{"formula": "InGa₅As₅Sb", "sg": "#156", "xc": "r2SCAN meta-GGA", "lowest optical phonon at the zone centre (negative if imaginary) [cm⁻¹]": 33.78}
{"formula": "silicon carbide (SiC)", "sg": "#65", "case": "3 GPa", "expt.": "SiC (R3m) at ambient pressure: volume = 10.36 Å³/atom (diffraction)", "xc": "PET-MAD-S 1.6+D3(BJ) (machine-learned potential)", "volume [Å³ per atom]": 13.8}
{"formula": "BeZn₄Te₅", "sg": "#160", "xc": "r²SCAN+D3(BJ)-ATM", "mean electron mass [electron masses]": 0.14}
{"formula": "TiV₂", "sg": "#65", "xc": "r2SCAN meta-GGA", "density of states within about 0.2 eV of the Fermi level [states/eV per atom]": 1.358}
{"formula": "inverse Heusler Mn₂CoSi", "sg": "#216", "xc": "DFT (PBEsol)", "calculated band gap [eV]": 0.00}
{"formula": "Mg₃Zr", "sg": "#123", "xc": "HSE06 hybrid DFT", "density of states within about 0.2 eV of the Fermi level [states/eV per atom]": 0.521, "mean Fermi velocity [10⁵ m/s]": 5.785}
{"formula": "HfTiMnIr", "sg": "#99", "xc": "MACE-MPA-0 (machine-learned potential)", "energy of formation [eV per atom]": -0.64}
{"formula": "chalcopyrite CuGaS2", "sg": "I-42d", "xc": "DFT-LDA", "energy of formation [eV per atom]": -0.70}